First-principles data

Within optB88-vdW, tetragonal thallium indium ditelluride is found to have a lowest optical phonon at the zone centre (negative if imaginary) of 21.26 cm⁻¹.

Within r2SCAN meta-GGA, InBNP in Pmm2 is found to have a density of states within about 0.2 eV of the Fermi level of 0.219 states/eV per atom.

Within DFT (PBEsol), a 2D form of vanadium diselenide is found to have a work function of 5.12 eV.

Ta3Ni2Si in Fd-3m was studied in DFT (PBEsol), where its lattice constant a equals 11.07 Å, its density equals 13.49 g/cm³, its mean distance to the nearest neighbour equals 2.520 Å, its shortest distance from Ni to its first shell of neighbours equals 2.391 Å and its longest distance from Ni to its first shell of neighbours equals 2.716 Å.

ordered Sn₀.₅Ge₀.₅N in I4̄2d (at 8 GPa) was studied in r2SCAN meta-GGA, where its change in volume equals -6.557 %.

Within DFT (PBE), HfSiC₂ in P3m1 is found to have an elastic constant C33 of 334.8 GPa, an elastic constant C44 of 15.26 GPa, a Poisson's ratio (Hill average) of 0.365 and a hole mass (harmonic mean over directions) of 0.851 m_e.

CdMgSSe in P3m1 (+0.5% uniaxial strain along [1-100]) was studied in r2SCAN meta-GGA, where its mean electron mass equals 0.19 electron masses.

PZT 50/50 in Amm2 (+1.5% biaxial strain in the (001) plane) was studied in DFT (PBEsol), where its volume equals 13.6 Å³ per atom.

Within SCAN, Mg₂CaSn₂S₅ in I4/mmm (remark: doubtful: the gap is so narrow that the bands may be crossed or inverted) is found to have a computed smallest direct gap of 0.135 eV.

Within DFT (PBEsol), ScBa₂Cu₃O₇ in Pmmm (at 8 GPa) is found to have a density of states within about 0.4 eV of the Fermi level of 0.261 states/eV per atom.

Within DFT-LDA, ordered AlAs₀.₂₅Sb₀.₇₅ in R3m is found to have an elastic constant C13 of 31.05 GPa, an elastic constant C33 of 118.5 GPa, an elastic constant C44 of 30.17 GPa, a Poisson's ratio (Hill average) of 0.260, a Vickers hardness (empirical estimate) of 5.143 GPa and a longitudinal speed of sound in a polycrystal of 4.977 km/s.

IrCo₂ in P3̄m1 (-0.8% biaxial strain in the (0001) plane) was studied in DFT-LDA, where its computed band gap equals 0.00 eV.

TiNb₇N₈ in Cmmm was studied in r2SCAN meta-GGA, where its energy of formation equals -1.27 eV per atom.

Within PET-MAD-S 1.6 (machine-learned potential), nickel disilicide in Fm3̄m (+3% uniaxial strain along [001], other dimensions held) is found to have an energy relative to the unstrained cell of 8.560 meV/atom and a uniaxial stress, positive in tension of 6.497 GPa.

Experiment gives unstrained PtFe (P4/mmm) an ordered moment of 2.8 μB (for Fe). Within DFT (PBE), PtFe in Pm3̄m (on the lattice of NiFe) is found to have a density of states within about 0.2 eV of the Fermi level of 1.297 states/eV per atom, a mean Fermi velocity of 3.695 10⁵ m/s, a spin polarisation near the Fermi level of -47.96 % and a largest spin moment on one atom of 2.531 μB.

SnGeSi₂O₈ in Pm (-1% biaxial strain in the (010) plane) was studied in DFT (PBE), where its volume equals 9.4 Å³ per atom.